Crystal  Symmetry  expt.  Theory  Remark  Average volume per atom [Å^3/atom]
cubic InIrRhZn  P-43m  -  HSE06 hybrid DFT  -  15.0
hexagonal Ga2PZr6  P-62m  -  HSE06 hybrid DFT  -  19.9
triclinic C7NH3S  P1  volume = 10.49 Å³/atom (diffraction)  vdW-DF3-opt2  doubtful: this method may have relaxed the cell to another structure than the given one  10.7
tetragonal La2N2Pt  I4/mmm  -  r2SCAN+rVV10+SOC  -  17.7